- Sb$_{2}$Se$_{3}$ (diantimony triselenide) [P2$_{1}$/m, no. 11], As on the Se site (As$_\text{Se}$) (site 3 of 3), 1 in 24: HSE (remark: doubtful: the cells may differ in a second way, such as a distortion that only some of them made, so their differences needn't come from the stated change) theoretical widest gap in the density of states around E$_{F}$ 0.718 eV [experimental value: undoped Sb2Se3 (orthorhombic, Pnma): band gap = 1.2 eV]
- wurtzite-derived Mg$_{2}$PN$_{3}$, As on the N site (As$_\text{N}$) (next to 2 P), 1 in 18: HSE theoretical widest gap in the density of states around E$_{F}$ 3.777 eV, theoretical E$_{gap}$ (HOMO-LUMO) 3.777 eV [experimental value: undoped Mg2PN3 (Cmc21): band gap = 5.0 eV (powder, diffuse reflectance)]
- Pt2Ni [I4/mmm], (001) surface, 22.0 Å film: PET-OMat-S (machine-learned potential) γ$_{surf}$ 1.8 J/m^2
- CoI$_{3}$ [R-3, no. 148]: r²SCAN+rVV10 CBM effective mass 2.06 m_0
- ZnGa2SSe3 [P1], Au substituting for Zn, 1 in 5: r²SCAN theoretical widest gap in the density of states around E$_{F}$ 1.747 eV, theoretical E$_{gap}$ (HOMO-LUMO) 0.000 eV
- BiSb$_{5}$Se$_{6}$Te$_{3}$ [P1, no. 1], neutral Sb vacancy defect (Vac$_\text{Sb}$) (site 1 of 5), 30-atom cell, from the pure elements: rVV10 formation energy 1.8 eV
- Na2MnNiO4 [P2/m]: r²SCAN cell parameter a 5.162 Å, unit cell dimension b 2.948 Å, c lattice constant 5.508 Å
- ScZnGe [P6$_{3}$/mmc, no. 194], Sb on the Ge site (Sb$_\text{Ge}$), 1 in 12: HISS average DOS within approximately ±0.4 eV of the Fermi level 0.176 states/eV per atom
- RbCuCl3 [I4/mmm], neutral Rb vacancy, 40-atom cell, from the pure elements: GGA-PBEsol formation energy 4.6 eV
- Sc$_{2}$C$_{3}$N$_{6}$ [C2/m, no. 12], neutral C vacancy defect (Vac$_\text{C}$) (site 1 of 2), 33-atom cell, from the pure elements: GGA-PBEsol formation energy 2.4 eV
- Sc$_{3}$MnS$_{6}$ [R3, no. 146], La on the Sc site (La$_\text{Sc}$) (site 1 of 3), 1 in 9: GGA-PBEsol average DOS within approximately ±0.4 eV of the Fermi level 0.301 states/eV per atom, spin polarization P close to the Fermi level 60.31 %, total spin moment m$_{s}$ of the cell 12 Bohr magnetons, largest atomic spin magnetic moment 3.872 Bohr magnetons
- HfZr$_{2}$N [Immm, no. 71]: MACE-MPA-0 (machine-learned potential) bulk elastic modulus 121 GPa
- HfSnS$_{4}$ [C2/m, no. 12], neutral native S interstitial (S$_\text{i}$), 36-atom cell, from the pure elements: r²SCAN+D3(BJ) formation energy 0.8 eV
- SmScSi [I4/mmm]: HSE theoretical band gap 0.0 eV
- Gd$_{2}$Ni$_{8}$SiGe [Immm, no. 71]: MACE-MPA-0 (machine-learned potential) ΔH$_{f}$ -0.5 eV per atom
- CsSc$_{3}$Cu$_{2}$Te$_{6}$ [C2/m, no. 12], neutral Cu-on-Sc antisite (Cu$_\text{Sc}$) (6-fold site), 36-atom cell, from the pure elements: HSE (remark: doubtful: it includes the strain energy of another functional's geometry) formation energy 4.8 eV
- A15 V$_{3}$Al, Mo on the Al site (Mo$_\text{Al}$), 12.5% Mo: GGA-PBEsol cell parameter a 4.753 Å, average distance from the impurity site to the 12 nearest atoms 2.661 Å, ΔV/V (per-atom volumes) 0.073 %
- Sc$_{3}$MoN$_{4}$ [P2/c, no. 13], S on the N site (S$_\text{N}$) (next to 1 Mo and 5 Sc), 1 in 16: GGA-PBEsol average DOS within approximately ±0.4 eV of the Fermi level 0.246 states/eV per atom
- Ba$_{2}$Y$_{2}$O$_{5}$ [C2/m, no. 12], (0 1 0) surface, 8.5 Å film: r²SCAN+SOC valence band maximum below the vacuum level 3.6 eV
- Ba$_{5}$AuAg$_{4}$ [P4/mmm, no. 123], (1 1 0) surface, 8.5 Å film: r²SCAN+rVV10 average DOS within approximately ±0.2 eV of the Fermi level 0.942 states/eV per atom
- CuZn$_{3}$Ga [Cmcm, no. 63], (1 1 0) surface, 8.1 Å film: LDA vacuum work function 4.5 eV
- CoCuC$_{8}$N$_{12}$ [Cmmm, no. 65]: HSE (remark: not the ground state; doubtful: the run may have ended in a false, metastable or unconverged electronic or spin state) theoretical band gap 0.0 eV
- AlGaN$_{2}$ [P3m1, no. 156], Zn on the Ga site (Zn$_\text{Ga}$), 1 in 9: HSE theoretical widest gap in the density of states around E$_{F}$ 3.590 eV, theoretical E$_{gap}$ (HOMO-LUMO) 0.000 eV, total spin moment m$_{s}$ of the cell 0.996 Bohr magnetons, largest atomic spin magnetic moment 0.163 Bohr magnetons
- Zn$_{2}$Ga$_{2}$N$_{2}$SO [Pm, no. 6]: r²SCAN ΔH$_{f}$ -0.8 eV per atom
- TiAuAl [Cmcm]: WC (remark: doubtful: the average over energy may be far from the value at the Fermi level itself, and can even change the other way) average DOS within approximately ±0.4 eV of the Fermi level 0.858 states/eV per atom
- Sr$_{2}$Ir [Fm-3m, no. 225], (1 1 0) surface, 12.6 Å film: PET-MAD-S 1.6 (machine-learned potential) γ$_{surf}$ 0.7 J/m^2
- InAl$_{5}$Sb$_{6}$ [Pm, no. 6], Se on the Sb site (Se$_\text{Sb}$) (site 6 of 6), 1 in 12: GGA-PBEsol energy of substitution 0.0 eV
- Au$_{3}$In$_{2}$Bi [Cmcm, no. 63]: SevenNet-l3i5 (machine-learned potential) bulk elastic modulus 71 GPa
- NiNbGe$_{2}$ [P4/nmm, no. 129], neutral native Ni interstitial (Ni$_\text{i}$), 32-atom cell: GGA-PBEsol (remark: doubtful) total spin moment m$_{s}$ of the cell 2.429 Bohr magnetons
- Ba3Cu2O5 [Immm]: GGA-PBEsol (remark: without LO-TO splitting) ω$_{max}$(Γ) 481 1/cm
- Ti$_{4}$SiC$_{2}$Sb [P-6m2, no. 187], neutral C vacancy defect (Vac$_\text{C}$), 32-atom cell: r²SCAN average DOS within approximately ±0.4 eV of the Fermi level 0.555 states/eV per atom
- AlLiSe2(010) surface [Pna21], 4.1 Å film: optB88-vdW valence band maximum below the vacuum level 6.0 eV